DFT results

Within r²SCAN+D4, Bi2SO6 in Ccce is found to have a volume of 13.2 Å^3/atom.

rhombohedral tungsten(IV) sulfide (-2.4% uniaxial deformation along [1-100]) was studied in r²SCAN+D3(BJ), where its volume equals 17.7 Å^3/atom. Experiment gives unstrained WS2 (R3m) a volume of 17.74 Å³/atom (diffraction).

ordered TaSi<sub>1.5</sub>Ge<sub>0.5</sub>C<sub>2</sub> in I-4m2 ((110) in-plane biaxial strain of -4.5%) was studied in HSE06, where its volume equals 13.1 Å^3/atom.

Within EAM (force field), Zr (zirconium) in Fm-3m is found to have a volume of 23.3 Å^3/atom. Experimentally, Zr (Im-3m) has a volume of 23.72 Å³/atom (diffraction).

layered perovskite K<sub>2</sub>SrTa<sub>2</sub>O<sub>7</sub> (pressurized to 6 GPa) was studied in LDA, where its volume equals 13.1 Å^3/atom. In the lab, K2SrTa2O7 (I4/mmm) at ambient pressure shows a volume of 14.42 Å³/atom (diffraction).

ordered Mg<sub>0.5</sub>Cd<sub>0.25</sub>Zn<sub>0.25</sub>Te in P-4m2 (pressurized to 6 GPa) was studied in LDA, where its volume equals 28.0 Å^3/atom.

CaPb2SnTe4 in P4/mmm (+2.4% biaxial strain in the (001) plane) was studied in MACE-MPA-0 (machine-learned potential), where its volume equals 35.7 Å^3/atom.

SrBi<sub>2</sub>O<sub>4</sub> in R-3m was studied in vdW-DF3-opt2, where its volume equals 19.4 Å^3/atom.

HfPbK2Te4 in P2/m was studied in HSE06, where its volume equals 35.4 Å^3/atom.

Sc<sub>2</sub>TiO<sub>5</sub> in Cmc2<sub>1</sub> was studied in HSE06, where its volume equals 12.5 Å^3/atom.

Within vdW-DF-cx, NaLiBF5 in C2/c is found to have a volume of 11.8 Å^3/atom.

Rh<sub>5</sub>Ni in P4/mmm was studied in r²SCAN-L, where its volume equals 13.5 Å^3/atom.